Computed values

r²SCAN+SOC predicts that B2 RhGa (Pm-3m, No. 221) has an atomic volume of 13.6 Å³/atom. Experiment gives RhGa (Pm-3m) a volume of 13.55 Å³/atom (diffraction).
PBE+D2 predicts that hexagonal graphite (C) (biaxial ε_∥ = -1.2%, (0001) plane) has an atomic volume of 8.2 Å³/atom. In experiments on unstrained C (P63/mmc), the volume is 8.82 Å³/atom (diffraction).
PBEsol gives LaAgSb2 (P4/nmm, No. 129) an atomic volume of 25.5 Å³/atom.
LAK predicts that B2 RuAl has an atomic volume of 13.6 Å³/atom. In the lab, RuAl (Pm-3m) shows a volume of 13.39 Å³/atom (diffraction).